B4 Cd3 Mn3 O12 [R3]; PBE+U; net magnetic moment 0.23 μB per atom
C1 F1 K1 O3 Sr1 [P$\bar{6}$m2], uniaxial strain ∥ [0001]: +1.5%; DFT (PBEsol); static dielectric constant 11.8
V [Im-3m], at 10 GPa; SCAN; density of states within about 0.2 eV of the Fermi level 1.603 states/eV per atom; mean Fermi velocity 4.325 10⁵ m/s
WC-type vanadium mononitride; DFT (PBEsol); density 6.453 g/cm³; mean distance to the nearest neighbour 2.043 Å; lattice constant a 2.712 Å; lattice constant c 2.624 Å; shortest distance from V to another atom 2.043 Å [experiment: VN (face-centred cubic, Fm-3m): density = 6.1 g/cm³]
zirconium germanate [Cmmm]; DFT (PBE); bulk modulus 198 GPa [experiment: ZrGeO4 (I41/a): bulk modulus = 238 GPa (high-pressure angle-dispersive powder X-ray diffraction)]
NaNbO3 [Amm2], -3% uniaxial strain along [010], other dimensions held; DFT (PBE) (remark: doubtful); hole mass (harmonic mean over directions) 1.583 m_e
Fe1 Ni1 [P4mm], (001) in-plane biaxial strain of -1.5%; DFT (PBE); volume 11.1 Å³ per atom [experiment: unstrained Fe1 Ni1 (P4/mmm): volume = 11.49 Å³/atom (diffraction)]
Ag6 I2 S1 Te1 [C2], uniaxial strain ∥ [001]: -2.25%; DFT (PBE); longest distance from Ag to its first shell of neighbours 3.025 Å; mean transverse strain 1.080 %
C5 Nb3 Ta2 [C2/m]; PET-OMat-S (machine-learned potential); formation energy -0.58 eV per atom
Ge1 Sn1 [P6$_{3}$/mmc]; DFT (PBEsol) (remark: doubtful: it includes the strain energy of another functional's geometry); energy relative to the Cm structure 73.27 meV/atom
Cd4 S3 Se1 [Amm2]; AM05; volume 25.5 Å³ per atom
lithium thioantimonate [I$\bar{4}$3m]; rSCAN; hole mass (harmonic mean over directions) 0.764 m_e
Nb1 Se1 Te1 [P3m1]; PBE+D3(BJ); formation energy -0.65 eV per atom
Ba1 O6 Sr1 Zr2 [P4/mmm]; DFT (PBEsol); volume 14.4 Å³ per atom
NiAs-type scandium monotelluride, +3% (0001) biaxial strain, out-of-plane dimension fixed; DFT-LDA; computed band gap 0.00 eV
Co1 Cu4 [R$\bar{3}$m]; r2SCAN meta-GGA; formation energy 0.05 eV per atom
cubic CaMoO$_{3}$; DFT (PBEsol); density 5.114 g/cm³; mean distance to the nearest neighbour 2.117 Å; lattice constant a 3.909 Å; mean distance from the Ca site to its 12 nearest neighbours 2.764 Å [experiment: CaMoO3 (perovskite type, Pnma): density = 5.171 g/cm³ (X-ray cell volume)]
Ge1 O8 Si3 [P3]; MACE-MPA-0 (machine-learned potential); volume 16.8 Å³ per atom
orthorhombic sodium fluoroborate, (001) in-plane biaxial strain of +1%; HSE06@PBE; computed band gap 10.05 eV
S1 Se1 Sn1 [C2/m], uniaxial strain ∥ [010]: +1%; GW (G₀W₀@PBEsol); computed smallest direct gap 1.448 eV
MgMn6Ga3As3 [P-6m2], +1.6% biaxial strain in the (0001) plane; DFT (PBE); strain normal to the (0001) plane -0.652 %
Co11 Pd3 [P3m1], (0001) in-plane biaxial strain of -1.2%; EAM (force field); energy relative to the unstrained cell 3.524 meV/atom; mean in-plane stress, positive in tension -4.029 GPa
MnIr2Au [Pmm2]; DFT (PBEsol) (remark: not the ground state; doubtful: it includes the strain energy of another functional's geometry); formation energy 0.15 eV per atom
L12 PdCu$_{3}$ [Pm$\bar{3}$m]; PET-OMAD-S (machine-learned potential); volume 12.2 Å³ per atom [experiment: volume = 12.56 Å³/atom (diffraction)]
MnPtSb [P42/mmc]; r2SCAN meta-GGA; formation energy -0.46 eV per atom
Zr2As3PS12 [Pm], +2.25% shear strain between [001] and [010]; DFT (PBEsol); hole mass (harmonic mean over directions) 0.881 m_e
cubic boron phosphide; GW (G₀W₀@PBEsol); computed band gap 1.90 eV [experiment: band gap = 2.0 eV (zinc blende)]
L1₁-ordered CuPt, using the RhPt cell parameters; DFT (PBEsol); density of states within about 0.2 eV of the Fermi level 0.436 states/eV per atom; mean Fermi velocity 7.381 10⁵ m/s
Nb1 O4 Zr1 [P$\bar{4}$m2]; revPBE; density of states within about 0.2 eV of the Fermi level 0.648 states/eV per atom
Cd5 Hg3 S7 Se1 [R3m]; PBE+D3; formation energy -0.55 eV per atom
Pb1 S2 Sn1 [Cm], (010) in-plane biaxial strain of -1.5%; DFT (PBEsol); lattice constant a 21.07 Å; lattice constant b 4.165 Å; lattice constant c 7.027 Å; density 6.685 g/cm³; mean distance to the nearest neighbour 2.847 Å; shortest distance from Sn to its first shell of neighbours 2.810 Å [experiment: Pb1 S2 Sn1 (teallite, Pnma): density = 6.36 g/cm³ (measured on mineral)]
calcite-type sodium nitrate, under 4 GPa pressure; DFT-LDA (remark: doubtful); hole mass (harmonic mean over directions) 6.172 m_e